First-principles data

Compound & Symmetry & Case & Theory & Remark & Result & lab value \\
\hline
ZnNa4PCl3 & P63/mmc, #194 & - & r²SCAN+rVV10 & - & ΔE vs. competing phases 6 meV atom⁻¹ & - \\
Tl2SiF6 & Fm-3m & gap: HSE06, wavelength: 589, thickness: 500 & r²SCAN with independent particles and HSE06's gap, where absorption reaches 1 per μm & - & optical absorption edge taken at α = 1 μm⁻¹ 6.12 eV & - \\
Li2P2S6 & C2/m & - & r²SCAN+D4 & without LO-TO splitting & top zone-centre optical mode 647 cm^-1 & - \\
AgCdGaTe3 & Cm & temperature: 300, doping: 20 & r²SCAN with spin-orbit coupling & - & transport effective mass of electrons for n = 10²⁰ cm⁻³ at 300 K 0.26 m₀; peak thermoelectric power factor (PF) for electrons at 300 K with a constant relaxation time of 10 fs 3.7 μW/(cm K²); peak thermoelectric power factor (PF) for electrons along the most favorable axis at 300 K with a constant relaxation time of 10 fs 9.7 μW/(cm K²); transport effective mass of holes for p = 10²⁰ cm⁻³ at 300 K 0.44 m₀; peak thermoelectric power factor (PF) for holes at 300 K with a constant relaxation time of 10 fs 7.0 μW/(cm K²); best-axis power factor S²σ at optimal hole doping at 300 K for a relaxation time of 10 fs 16.6 μW/(cm K²) & - \\
ZrOSe & Pnma, #62 & - & DFT-r2SCAN & - & total magnetic moment per atom 0.00 Bohr magnetons per atom & - \\
Pt2MgSi & P21, #4 & - & DFT-r2SCAN & - & cell volume per atom 15.3 Å^3/atom & - \\
TlRb2AsF6 & Fm-3m, #225 & - & r²SCAN+rVV10 & - & total magnetic moment per atom 0.00 Bohr magnetons per atom & - \\
RbZn2Cl5 & P31m & - & r²SCAN+rVV10 & - & formation energy from the elements -1.67 eV atom⁻¹ & - \\
PtPdAs & P-62m, #189 & - & DFT-PBE & - & cell volume per atom 16.4 Å^3/atom & - \\
Al2AgSbTe2 & I-4m2, #119 & - & r²SCAN+rVV10 & - & cell volume per atom 30.0 Å^3/atom & - \\
AlBeB2 & Cmcm, #63 & - & DFT (LDA) & - & formation energy from the elements -0.01 eV atom⁻¹ & - \\
BaSi6 & Cmcm, #63 & - & DFT-r2SCAN & - & calculated VBM–CBM gap 0.00 eV & - \\
OsSbP & Pmn21, #31 & - & r²SCAN, of the electrons alone, at long wavelengths & - & refractive index anisotropy (Δn) 0.402; refractive index 4.270 & - \\
GaMgLi2 & F-43m, #216 & - & isotropic Eliashberg theory in r²SCAN & - & superconducting critical temperature Tc from the isotropic Eliashberg equations 0.1 K & - \\
In3Rh2Ti3 & P-62m, #189 & - & linear response in PBEsol & - & λep 0.31 & - \\
Li2NiH4 & P4/mmm & - & phonons alone in PBEsol, at 300 K & - & electron mean free path at 300 K 44.8 nm & - \\
HgBa2P2 & P4/mbm, #127 & - & DFT-r2SCAN & - & total magnetic moment per atom 0.00 Bohr magnetons per atom & - \\
ZrHfH2 & Pmmm, #47 & - & DFT-r2SCAN & - & maximum zone-center phonon frequency without the nonanalytic correction 1347 cm^-1; lowest optical phonon frequency 131 cm^-1; frequency of H vibrating in phase with its periodic images 1259 cm^-1 & - \\
PbGeBr2Cl2 & Pm, #6 & - & optB86b-vdW & - & formation energy from the elements -0.92 eV atom⁻¹ & - \\
Pd2BaH3 & Cmmm, #65 & - & DFT-r2SCAN & - & calculated VBM–CBM gap 0.00 eV & - \\
Cs2HfTe3 & Cmcm & - & r²SCAN+rVV10 & - & total magnetic moment per atom 0.00 Bohr magnetons per atom & - \\
TiSiS & P4/nmm, #129 & - & DFT-PBEsol & - & smallest principal value of the phonon-limited resistivity tensor at 300 K 19.02 uOhm cm; ratio of the resistivity along the least conductive direction to that along the most conductive 5.43; electron-phonon resistivity at 77 K in the Ziman approximation 1.60 uOhm cm; phonon-limited temperature coefficient of resistivity α (300 K) 0.43 % per K; Drude relaxation time at 300 K 29.7 fs; DFT-PBEsol intraband plasma frequency 2.51 eV & - \\
GdGeSbO6 & P312, #149 & - & DFT-r2SCAN & - & density 6.64 g cm⁻³; ΔE vs. competing phases -14 meV atom⁻¹; cohesion energy 5.39 eV atom⁻¹ & - \\
TaUFrO6 & P21, #4 & spin polarization neglected & DFT-r2SCAN & - & shear elastic modulus 55.6 GPa; modulus of elasticity in tension 138 GPa & - \\
FePS & P21/c, #14 & - & DFT-HSE06 & - & calculated VBM–CBM gap 0.99 eV & band gap 0.25 eV (arsenopyrite type, ceramic, thermal gap, from data above 500 K, resistivity versus temperature) \\
antifluorite Na2S & - & - & DFT-PBEsol & - & cell volume per atom 22.9 Å^3/atom & volume 23.39 Å³/atom (diffraction) \\
Na3Ge3AsP2 & R3m & - & DFT-r2SCAN & - & total magnetic moment per atom 0.00 Bohr magnetons per atom & - \\
TiK2OF4 & Pnma, #62 & - & r²SCAN+rVV10 & - & cell volume per atom 14.4 Å^3/atom & - \\
Ca2PI & R-3m, #166 & - & DFT-HSE06 & - & calculated Eg (direct) 2.73 eV & - \\
Ta2Mg6SiC & P3m1, #156 & - & r²SCAN, for the best-conducting or the mean polarisation & - & lowest plasmon resonance energy (max-conductivity or avg. polarization) 15.44 eV & - \\
PbSi5O12 & C2/m, #12 & - & DFT-HSE06 & - & calculated Eg (direct) 4.48 eV; calculated fundamental gap including spin–orbit effects 4.51 eV & - \\
MnP-type WP & Pnma & - & DFT-PBEsol & - & ξ0 (clean limit) 626 nm; product λ⟨ω²⟩ of EPC constant and mean square phonon frequency 270 meV²; λL (clean limit) 63 nm; electron-phonon-coupling-weighted log-average phonon energy 19.3 meV & - \\